Crystal	Symmetry	Case	Theory	Result	lab value
(010)-oriented TiTaAgAl₃ surface	Amm2, orthorhombic	8.0 Å film	DFT-PBE	average nearest-neighbor distance 2.750 Å; vertical distance between the film's topmost and bottommost nuclei 6.341 Å; smallest interatomic separation 2.685 Å	-
LiF	Fm-3m	-	DFT-PBE	cell volume per atom 8.4 Å^3/atom	volume = 8.17 Å³/atom (diffraction)
CrFe4B2Si	I4/mcm	-	DFT-PBEsol	magnetic moment 0.74 Bohr magnetons per atom	-
GaSb	Pa-3	-	PET-OMat-S (machine-learned potential)	cell volume per atom 27.4 Å^3/atom	-